Computed values

compound, symmetry, case, theory, remark, result, lab value
monoclinic Na2In2GeS6, Cc, -, BLYP, -, computed VBM–CBM gap 1.91 eV, "band gap = 3.17 eV (powder, 298 K, UV-vis diffuse reflectance)"
vysotskite (palladium(II) sulfide), -, -, PBE0, -, atomic volume 17.2 Å³/atom, volume = 17.08 Å³/atom (diffraction)
hexagonal YMO, P63cm, -, revPBE+D3, in its own antiferromagnetic order, net magnetic moment μ 0.00 Bohr magnetons per atom, "YMnO3 (hexagonal, P63cm): saturation moment per atom = 0.04 μB (in a saturating field, average per Mn over oxygen-deficient strained film on Al2O3 with coexisting ferromagnetic and antiferromagnetic regions, SQUID magnetometry)"
TlAgSe2, P-31m, on the r2SCAN+rVV10 structure, HLE17, -, computed VBM–CBM gap 0.00 eV, TlAgSe2 (phase not stated): band gap = 0.72 eV
half-Heusler HfPdSn, -, -, optB88-vdW, -, unit-cell parameter a 6.346 angstrom, a = 6.299 Å (diffraction)
alpha-ZrSi, Pnma, -, GGA-PBEsol, -, atomic volume 17.3 Å³/atom, volume = 17.41 Å³/atom (diffraction)
triclinic Ba2B10O17, P-1, -, HSEsol, it relaxed far from the starting structure, atomic volume 10.6 Å³/atom, "volume = 10.64 Å³/atom (296 K, diffraction)"
EuCdGeSe4, Ama2, -, r2SCAN+D4, -, unit-cell parameter a 10.684 angstrom; lattice constant b 10.567 angstrom; c 6.701 angstrom, "a = 10.752, b = 10.627, c = 6.674 Å (293 K, X-ray diffraction, on the paper's own axes)"
Co2Si, Pnma, -, rev-vdW-DF2, -, net magnetic moment μ 0.15 Bohr magnetons per atom, -
rock-salt YbS, Fm-3m, -, LAK, "the same as without the splitting, since it is a metal in LAK", highest Γ phonon frequency (with NAC) 212 1/cm, zone-centre LO phonon = 272 cm⁻¹ (300 K)
rock salt europium(II) selenide, Fm-3m, -, DFT-LDA, -, TO(Γ) frequency 160 1/cm, "zone-centre TO phonon = 134 cm⁻¹ (cubic, 2 K, IR measurement)"
Bi4Ge3O12, I-43d, on the r2SCAN structure, CAM-B3LYP, -, computed VBM–CBM gap 7.92 eV, "band gap = 4.1 eV (eulytite, 298 K, approximate)"
MgFe2O4, Imma, -, r2SCAN+D4, -, G (polycrystalline average) 82.8 GPa; aggregate Young's modulus 216 GPa; Poisson's ratio of a randomly oriented polycrystal 0.306, "MgFe2O4 (alloy, Fd-3m): shear modulus = 80.1 GPa (ultrasonics at 300 MPa)"
aragonite-type strontium carbonate, -, -, LAK, -, atomic volume 13.1 Å³/atom, volume = 12.84 Å³/atom (diffraction)
rhombohedral Ni3S2 (nickel subsulphide), R32, -, PBE0, -, atomic volume 13.1 Å³/atom, volume = 13.50 Å³/atom (diffraction)
B2 YIr, Pm-3m, -, "PET-OMat (a learned potential that was trained on PBE), at its own relaxed structure and not DFT's", -, atomic volume 20.2 Å³/atom, volume = 19.65 Å³/atom (diffraction)
cubic cobalt diselenide, Pa-3, -, LAK, -, E_form -0.25 eV atom⁻¹, "formation enthalpy = -92.5 kJ/mol (298.15 K, from cell measurements at 343 to 431 K, electrochemical cell)"
monoclinic Pb2VO2(SeO3)2Cl, P21, -, HSE06+D3, -, computed minimum vertical gap between the valence and conduction bands 2.64 eV, -
antifluorite disodium selenide, -, -, vdW-DF-cx, -, E_form -1.06 eV atom⁻¹, formation enthalpy = -343 kJ/mol (reaction calorimetry in liquid ammonia)
L10 PtHg, -, -, r2SCAN+D3, -, atomic volume 17.3 Å³/atom, volume = 16.88 Å³/atom (diffraction)
orthorhombic Rh2Si, Pnma, -, DFT-LDA, -, atomic volume 12.7 Å³/atom, -
YNiC2, Amm2, -, B3LYP, -, unit-cell parameter a 3.646 angstrom; lattice constant b 4.504 angstrom; c 6.065 angstrom, "a = 3.573, b = 4.508, c = 6.035 Å (orthorhombic CeNiC2-type, Amm2 setting, powder XRD, on the paper's own axes)"
A15 Ti3Ir, -, -, HSE, -, spin moment at the Ti site 0.33 Bohr magnetons, -
osbornite (titanium mononitride), -, -, GGA-PBE, -, net magnetic moment μ 0.00 Bohr magnetons per atom, -